Simulation summary

Formula  Symmetry  System  Functional  Remark  net magnetic moment μ [μB/atom]  experiment
NiAg  R-3m  -  LDA  -  0.12  -
La2RuAlO6  P4/mmm  -  PBE  doubtful  0.06  -
BaNiWSnO6  F-43m  -  PBE+U  -  0.20  -
MnFeNi6  Fm-3m  -  AM05  -  1.21  -
CdPb3Cu2O6  P4mm  -  rev-vdW-DF2  -  0.02  -
Sr3Fe2O5Br2  I4/mmm  -  optB88-vdW  not the ground state  0.64  -
FeCoPdNi  Pmmm  uniaxial strain ∥ [010]: +1.5%  PBEsol  -  1.41  unstrained Fe0.25Co0.25Ni0.25Pd0.25 (alloy, Fm-3m): saturation moment per atom 1.458 μB (50 K, isothermal magnetization curve)
FeCuSi2  Pmn2_1  -  PBEsol  -  0.24  -
CrTiNbN3  P-3m1  uniaxial strain ∥ [0001]: +3.6%  rSCAN  -  0.41  -
CrSeO3F  P21/c  -  PBE+U  -  0.50  -
MnCoPtNi  Pmmm  (100) in-plane biaxial strain of -2.25%, no out-of-plane cell relaxation  WC  -  1.03  -
MnCo2Pd  P4mm  -  PBE  -  1.85  -
Co3Sn2S2  R-3m  -  TASK  -  0.48  saturation moment per atom 0.1412 μB (single crystal, 50 K, saturation magnetisation from M-H loop)
brucite-type H2FeO2  -  -  HSE06  -  0.80  -
Pb2Ir2O5  P4/mmm  -  PBEsol  -  0.19  -
Fe9PtSn2  Cmmm  uniaxial strain ∥ [100]: +3.6%  PBE  -  1.78  -